DFT results

DFT-r2SCAN run on SnInAg [C2/m, #12], -1% axial strain in the [001] direction finished: atomic volume = 24.8 A^3/atom
PET-OMAD-S+D3(BJ) (machine-learned potential) run on GaInS₃ [Cmc2₁, #36], +0.5% axial strain in the [001] direction finished: atomic volume = 21.1 A^3/atom
r2SCAN+rVV10 run on CrAs₂Se₆ [R3, #146], ε_biax = +1.6% in the (0001) plane finished: atomic volume = 26.2 A^3/atom
MACE-MPA-0 (machine-learned potential) run on Ag₃NiCo₃Ru [P1, #1], P1-ordered, unlike-pair fraction 40% finished: atomic volume = 14.0 A^3/atom
DFT-r2SCAN run on Cu₂La₂O₅ [Pbam, #55], ε_biax = +1.6% in the (100) plane finished: atomic volume = 12.6 A^3/atom [experiment: unstrained Cu2La2O5 (Pbam): volume 12.44 Å³/atom (10 K, diffraction)]
MACE-MPA-0 (machine-learned potential) run on GaPt₂Sc [Cmcm, #63] finished: atomic volume = 16.9 A^3/atom
DFT-r2SCAN run on Sn₆Ge₅Pb [P3m1, #156] finished: atomic volume = 30.5 A^3/atom
DFT-PBEsol run on InZnPTe [R3m, #160] finished: atomic volume = 26.6 A^3/atom
optB86b-vdW run on Sn₂Pd₅ [P4/mmm, #123] finished: atomic volume = 17.3 A^3/atom
DFT-PBEsol run on Pd₂TaMg [Cmmm, #65] finished: atomic volume = 15.7 A^3/atom
Tersoff (force field) run on beta-cristobalite silica [Fd-3m, #227], +1.5% axial strain in the [111] direction finished: atomic volume = 18.3 A^3/atom [experiment: unstrained SiO2 (Fd-3m): volume 15.04 Å³/atom (diffraction)]
rigid-ion Morse (force field) run on NiAs-type BaO [P63/mmc], -1.6% biaxial strain in the (11-20) plane finished: atomic volume = 20.6 A^3/atom